Simulation summary

Within PBEsol, at 300 K with vibrations, Li$_{3}$RhHg$_{4}$ [Im$\bar{3}$m, cubic] is found to have a vibrationally corrected PBEsol equilibrium volume at 300 K of 16.87 Å³ per atom.
Within PBEsol, at 300 K with vibrations, RuPd$_{3}$Al$_{4}$ [Im$\bar{3}$m, cubic] is found to have a vibrationally corrected PBEsol equilibrium volume at 300 K of 13.93 Å³ per atom.
LiSnSb [R3m, rhombohedral] was studied in PBEsol, at 300 K with vibrations, where its vibrationally corrected PBEsol equilibrium volume at 300 K equals 25.47 Å³ per atom.
Within PBEsol, at 300 K with vibrations, rock salt LaSe is found to have a vibrationally corrected PBEsol equilibrium volume at 300 K of 27.52 Å³ per atom. When LaSe (Fm-3m) is measured, the volume is 27.60 Å³/atom (diffraction).
Within PBEsol, at 300 K with vibrations, TbTl [Pm-3m] is found to have a vibrationally corrected PBEsol equilibrium volume at 300 K of 26.51 Å³ per atom. In experiments on it, the volume is 26.58 Å³/atom (diffraction).
ZrNb [P4/mmm] was studied in PBEsol, at 300 K with vibrations, where its vibrationally corrected PBEsol equilibrium volume at 300 K equals 19.95 Å³ per atom.
Within PBEsol, at 300 K with vibrations, TmPd2Si2 [I4/mmm] is found to have a vibrationally corrected PBEsol equilibrium volume at 300 K of 16.54 Å³ per atom.
PrTiN$_{2}$ [Pmmn, orthorhombic] was studied in PBEsol, at 300 K with vibrations, where its vibrationally corrected PBEsol equilibrium volume at 300 K equals 13.51 Å³ per atom.
Within PBEsol, at 300 K with vibrations, ThTiO$_{4}$ [I4$_{1}$/amd, tetragonal] is found to have a vibrationally corrected PBEsol equilibrium volume at 300 K of 14.74 Å³ per atom.
Within PBEsol, at 300 K with vibrations, Ni3Ga4Al3 [Im-3m] is found to have a vibrationally corrected PBEsol equilibrium volume at 300 K of 14.49 Å³ per atom.
HfCu2Si2 [I4/mmm] was studied in PBEsol, at 300 K with vibrations, where its vibrationally corrected PBEsol equilibrium volume at 300 K equals 14.03 Å³ per atom.
Within PBEsol, at 300 K with vibrations, Ti$_{2}$MoAl [Fm$\bar{3}$m, cubic] is found to have a vibrationally corrected PBEsol equilibrium volume at 300 K of 15.66 Å³ per atom.
DyInPb2 [P4/mmm] was studied in PBEsol, at 300 K with vibrations, where its vibrationally corrected PBEsol equilibrium volume at 300 K equals 26.74 Å³ per atom.
Within PBEsol, at 300 K with vibrations, hexagonal ReB2 [P63/mmc] is found to have a vibrationally corrected PBEsol equilibrium volume at 300 K of 9.07 Å³ per atom. Experiment gives it a volume of 9.08 Å³/atom (diffraction).
Tm$_{3}$ScNi$_{8}$Sn$_{4}$ [Pm$\bar{3}$m, cubic] was studied in PBEsol, at 300 K with vibrations, where its vibrationally corrected PBEsol equilibrium volume at 300 K equals 15.81 Å³ per atom.
Pd$_{3}$TlH [Pm$\bar{3}$m, cubic] was studied in PBEsol, at 300 K with vibrations, where its vibrationally corrected PBEsol equilibrium volume at 300 K equals 13.62 Å³ per atom.
Within PBEsol, at 300 K with vibrations, Sc$_{2}$Ni$_{4}$PbSn [P4/mmm, tetragonal] is found to have a vibrationally corrected PBEsol equilibrium volume at 300 K of 15.29 Å³ per atom.
Within PBEsol, at 300 K with vibrations, Ag2Al [Pnma] is found to have a vibrationally corrected PBEsol equilibrium volume at 300 K of 16.43 Å³ per atom.
Within PBEsol, at 300 K with vibrations, SrAu$_{4}$In$_{2}$ [I4/mmm, tetragonal] is found to have a vibrationally corrected PBEsol equilibrium volume at 300 K of 21.37 Å³ per atom.
W$_{2}$Mo [P$\bar{3}$m1, trigonal] was studied in PBEsol, at 300 K with vibrations, where its vibrationally corrected PBEsol equilibrium volume at 300 K equals 15.64 Å³ per atom.
ErMg$_{2}$ Laves phase was studied in PBEsol, at 300 K with vibrations, where its vibrationally corrected PBEsol equilibrium volume at 300 K equals 25.16 Å³ per atom. Measurements on ErMg2 (P63/mmc) find a volume of 25.20 Å³/atom (diffraction).
Within PBEsol, at 300 K with vibrations, Ni2H3 [P-3m1] is found to have a vibrationally corrected PBEsol equilibrium volume at 300 K of 5.95 Å³ per atom.
ThU$_{3}$B$_{8}$ [P6/mmm, hexagonal] was studied in PBEsol, at 300 K with vibrations, where its vibrationally corrected PBEsol equilibrium volume at 300 K equals 11.41 Å³ per atom.
MgRh$_{3}$SiB [P$\bar{6}$2m, hexagonal] was studied in PBEsol, at 300 K with vibrations, where its vibrationally corrected PBEsol equilibrium volume at 300 K equals 12.55 Å³ per atom.
PaB2 [P6/mmm] was studied in PBEsol, at 300 K with vibrations, where its vibrationally corrected PBEsol equilibrium volume at 300 K equals 11.77 Å³ per atom.
Within PBEsol, at 300 K with vibrations, NiAs-type LaI is found to have a vibrationally corrected PBEsol equilibrium volume at 300 K of 31.73 Å³ per atom. Measurements on LaI (P63/mmc) find a volume of 32.46 Å³/atom (diffraction).
Zr$_{5}$ZnSn$_{3}$ [P6$_{3}$/mcm, hexagonal] was studied in PBEsol, at 300 K with vibrations, where its vibrationally corrected PBEsol equilibrium volume at 300 K equals 20.87 Å³ per atom.
Within PBEsol, at 300 K with vibrations, LiCu$_{2}$Zn$_{2}$Ga [P$\bar{3}$m1, trigonal] is found to have a vibrationally corrected PBEsol equilibrium volume at 300 K of 12.90 Å³ per atom.
NdGaSb2 [I-42d] was studied in PBEsol, at 300 K with vibrations, where its vibrationally corrected PBEsol equilibrium volume at 300 K equals 26.11 Å³ per atom.
Zr$_{5}$Ir$_{3}$N [P6$_{3}$/mcm, hexagonal] was studied in PBEsol, at 300 K with vibrations, where its vibrationally corrected PBEsol equilibrium volume at 300 K equals 16.87 Å³ per atom.
Within PBEsol, at 300 K with vibrations, WPdP$_{8}$ [P$\bar{3}$1c, trigonal] is found to have a vibrationally corrected PBEsol equilibrium volume at 300 K of 15.19 Å³ per atom.
KW$_{2}$O$_{6}$ [Fm$\bar{3}$m, cubic] was studied in PBEsol, at 300 K with vibrations, where its vibrationally corrected PBEsol equilibrium volume at 300 K equals 12.84 Å³ per atom.